{"formula": "Cd2SnSiP4", "sg": "I-4", "case": "+1.2% (110) biaxial strain", "xc": "mBEEF", "E_strained − E_unstrained [meV per atom]": 2.638, "direction-averaged in-plane stress σip (positive for tension) [GPa]": 1.651}
{"formula": "Ga2Se2Te", "sg": "R-3m", "expt.": "Ga2Se2Te (I41md): volume = 28.26 Å³/atom (diffraction)", "xc": "r²SCAN+rVV10", "average volume per atom [Å^3/atom]": 23.6}
{"formula": "ZrRuAl2", "sg": "Cmcm", "xc": "GGA-PBEsol", "lowest zone-centre optic mode frequency (negative when imaginary) [cm^-1]": 42.90}
{"formula": "calcium wolframate (CaWO4)", "sg": "I41/a", "expt.": "refractive index = 1.918 (scheelite, at 589 nm)", "xc": "HSE06+BSE", "binding energy of the lowest zero-momentum exciton [eV]": 1.419, "lowest dipole-allowed exciton energy [eV]": 4.479, "refractive index at λ = 589 nm from the Bethe–Salpeter equation": 2.058}
{"formula": "Sc2S", "sg": "P4/nmm", "xc": "vdW-DF2", "lowest zone-centre optic mode frequency (negative when imaginary) [cm^-1]": 104.6}
{"formula": "Sc2SbS", "sg": "P-6m2", "xc": "PET-MAD-S 1.6 (machine-learned potential)", "formation enthalpy [eV atom⁻¹]": -1.52}
{"formula": "In2Al3N3P2", "sg": "R3m", "xc": "GGA-PBEsol", "average DOS within approximately ±0.2 eV of the Fermi level [states/eV per atom]": 0.120, "VRH shear modulus G [GPa]": 44.02, "isotropic Young's modulus in the Voigt–Reuss–Hill (VRH) scheme [GPa]": 116.2, "second-order elastic constant C11 [GPa]": 162.1, "second-order elastic constant C12 [GPa]": 62.88, "second-order elastic constant C13 [GPa]": 72.45}
{"formula": "MgCdZn2Te4", "sg": "R3m", "xc": "r2SCAN meta-GGA", "direction-averaged hole mass mh (harmonic mean) [m0]": 0.294}
{"formula": "Ba2Pt3Ga", "sg": "Pmm2", "xc": "PET-OMat-S (machine-learned potential)", "remark": "without LO-TO splitting", "highest-frequency Γ mode without LO–TO splitting [cm^-1]": 191}
{"formula": "rubidium zinc chloride (Rb2ZnCl4)", "sg": "I4/mmm", "xc": "PET-OMat-S (machine-learned potential)", "remark": "without LO-TO splitting", "highest-frequency Γ mode without LO–TO splitting [cm^-1]": 207}
{"formula": "YInV2O8", "sg": "I-4", "xc": "GGA-PBEsol", "direction-averaged hole mass mh (harmonic mean) [m0]": 2.269, "VRH shear modulus G [GPa]": 48.97, "isotropic Young's modulus in the Voigt–Reuss–Hill (VRH) scheme [GPa]": 133.1, "second-order elastic constant C11 [GPa]": 251.4, "second-order elastic constant C12 [GPa]": 137.3}
{"formula": "Pb2Si3C4Ge", "sg": "R3m", "case": "at 6 GPa", "xc": "GGA-PBEsol", "lowest zone-centre optic mode frequency (negative when imaginary) [cm^-1]": 43.07}
{"formula": "VPbO2", "sg": "R-3m", "case": "under uniaxial strain of +2% in the [11-20] direction, other dimensions fixed", "xc": "HSE06 hybrid DFT", "remark": "doubtful: the cells may be in different spin or electronic states, so their differences needn't come from the stated change", "average DOS within approximately ±0.2 eV of the Fermi level [states/eV per atom]": 0.100, "spin polarization near the Fermi level [%]": 21.14, "E_strained − E_unstrained [meV per atom]": -2.410, "uniaxial stress σ (positive in tension) [GPa]": 2.601}
{"formula": "V6Pd2CuAu", "sg": "Amm2", "case": "-3% uniaxial strain along [001], other dimensions held", "xc": "r2SCAN meta-GGA", "lowest zone-centre optic mode frequency (negative when imaginary) [cm^-1]": 71.55}
{"formula": "WTeSe4", "sg": "P2/m", "xc": "rVV10", "average DOS within approximately ±0.4 eV of the Fermi level [states/eV per atom]": 0.543, "Γ-point frequency of the computational cell's topmost phonon branch [cm^-1]": 210.1}
{"formula": "Zn4S2SeTe", "sg": "I-4", "xc": "DD-RSH-CAM", "calculated Eg (direct) [eV]": 2.999}
{"formula": "HgMgZn2SeTe3", "sg": "Pm", "xc": "r2SCAN meta-GGA", "average volume per atom [Å^3/atom]": 29.8}
{"formula": "Pd5ZnAs", "sg": "P4/mmm", "xc": "GGA-PBEsol", "lowest zone-centre optic mode frequency (negative when imaginary) [cm^-1]": 89.75}
{"formula": "MgAgP", "sg": "P4/nmm", "xc": "revPBE0", "calculated bandgap [eV]": 0.87}
{"formula": "CuAg2C3N3S3", "sg": "Cm", "xc": "GGA-PBEsol", "isotropic aggregate VP [km/s]": 4.059, "polycrystalline transverse sound velocity [km/s]": 1.742, "Debye temperature ΘD from the average sound velocity [K]": 216.7}
{"formula": "α-MgH2", "sg": "P42/mnm", "xc": "PET-OMAD-S (machine-learned potential)", "VRH shear modulus G [GPa]": 28.68, "isotropic Young's modulus in the Voigt–Reuss–Hill (VRH) scheme [GPa]": 72.98, "second-order elastic constant C11 [GPa]": 68.14, "second-order elastic constant C12 [GPa]": 47.52, "second-order elastic constant C13 [GPa]": 33.28, "second-order elastic constant C33 [GPa]": 124.4}
{"formula": "cesium hexafluoroaurate(V) (CsAuF6)", "sg": "R-3m", "case": "+0.5% (0001) biaxial strain", "xc": "GGA-PBEsol", "lowest zone-centre optic mode frequency (negative when imaginary) [cm^-1]": -25.52}
{"formula": "NaInSnF6", "sg": "P312", "xc": "HISS", "remark": "without LO-TO splitting", "highest-frequency Γ mode without LO–TO splitting [cm^-1]": 580}
{"formula": "TiMoRu3Co3", "sg": "P4mm", "xc": "PET-OMat-S (machine-learned potential)", "formation enthalpy [eV atom⁻¹]": -0.12}
{"formula": "Sr2Pd2FeRuGe4", "sg": "C222", "xc": "optB86b-vdW", "formation enthalpy [eV atom⁻¹]": -0.55}
{"formula": "cesium hexafluorostannate(IV) (Cs2SnF6)", "sg": "P-3m1", "xc": "r²SCAN+SOC", "calculated bandgap [eV]": 6.63}
{"formula": "CaGeO3 perovskite", "sg": "Pnma", "xc": "HSE06 hybrid DFT", "calculated bandgap [eV]": 3.92}
{"formula": "CaTl2Cl4", "sg": "C2/m", "xc": "SevenNet-l3i5 (machine-learned potential)", "average volume per atom [Å^3/atom]": 32.0}
{"formula": "CsNaMg2AsP", "sg": "Imm2", "xc": "DFT-LDA", "formation enthalpy [eV atom⁻¹]": -0.69}
{"formula": "Ca2H2BrI", "sg": "P4mm", "xc": "GGA-PBEsol", "formation enthalpy [eV atom⁻¹]": -1.36}
{"formula": "Ti6PtAs2", "sg": "P-62m", "xc": "r²SCAN+SOC", "average DOS within approximately ±0.2 eV of the Fermi level [states/eV per atom]": 0.719}
{"formula": "Sc2Ag3", "sg": "I4/mmm", "xc": "PET-OMat-S (machine-learned potential)", "VRH shear modulus G [GPa]": 30.62, "isotropic Young's modulus in the Voigt–Reuss–Hill (VRH) scheme [GPa]": 81.46, "second-order elastic constant C11 [GPa]": 97.75, "second-order elastic constant C12 [GPa]": 75.95, "second-order elastic constant C13 [GPa]": 64.04, "second-order elastic constant C33 [GPa]": 116.0}